## rock salt manganese monoxide (space group Fm-3m, no. 225)
PBE+U results
formation energy from the elements: -1.99 eV atom⁻¹
measured: formation enthalpy -385.2 kJ/mol (powder, tabulated thermochemical value)

## ThFe<sub>2</sub>Ge<sub>2</sub> (space group I4/mmm, no. 139)
DFT (r2SCAN) results
epitaxial strain on iron (001) at the optimal symmetry-conserving lattice match: 0.0 %
minimal coincident interface area (MCIA) with Fe(001) at 2% tolerance: 16 Å²
epitaxial strain on Fe(001) (best simple match): 0.0 %